Calculated properties

Calculations on Al5AsSb4 (R3m) with PET-MAD-S 1.6 (machine-learned potential) (remark: without LO-TO splitting) yield a highest zone-center phonon frequency of 355 cm-1.

Calculations on AgAl4 (R-3m) with DFT-r2SCAN (remark: without LO-TO splitting) yield a highest zone-center phonon frequency of 342 cm-1.

Calculations on NaRbS4Sb2 (C2) with DFT-r2SCAN (remark: without LO-TO splitting) yield a highest zone-center phonon frequency of 335 cm-1.

Calculations on As4Ga5Sb (I-4m2) with GFN1-xTB (tight binding) (remark: without LO-TO splitting) yield a highest zone-center phonon frequency of 240 cm-1.

Calculations on rock-salt InN (Fm-3m) (uniaxially strained by -3% along [110]) with DFT-PBEsol (remark: without LO-TO splitting) yield a highest zone-center phonon frequency of 322 cm-1. Experiment gives InN (F-43m) a highest zone-centre phonon of 457 cm⁻¹ (film, Raman scattering).

With DFT-HSE06, we obtain for CrB-type BV (Cmcm) (remark: without LO-TO splitting) a highest zone-center phonon frequency of 790 cm-1.

With DFT-PBEsol, we obtain for Ni2Ga2Al intermetallic (P-3m1) (ε_biax = +0.5% in the (0001) plane) (remark: without LO-TO splitting) a highest zone-center phonon frequency of 354 cm-1.

With PET-OMat-S (machine-learned potential), we obtain for FeGeN2 (P6_3/mmc) (remark: without LO-TO splitting) a highest zone-center phonon frequency of 691 cm-1.

Calculations on IKO3 (P6_3) with DFT-r2SCAN (remark: without LO-TO splitting) yield a highest zone-center phonon frequency of 826 cm-1.

Calculations on cadmium tin selenide (CdSnSe2) (P4/mmm) with DFT-PBEsol (remark: without LO-TO splitting) yield a highest zone-center phonon frequency of 129 cm-1.

With DFT-r2SCAN, we obtain for AsNbPTa (Pc) (ε_biax = +1.5% in the (010) plane) (remark: without LO-TO splitting) a highest zone-center phonon frequency of 361 cm-1.

Calculations on SrBi2O4 (C2/m) (+1.5% biaxial strain in the (100) plane) with r²SCAN+D3(BJ) (remark: without LO-TO splitting) yield a highest zone-center phonon frequency of 683 cm-1.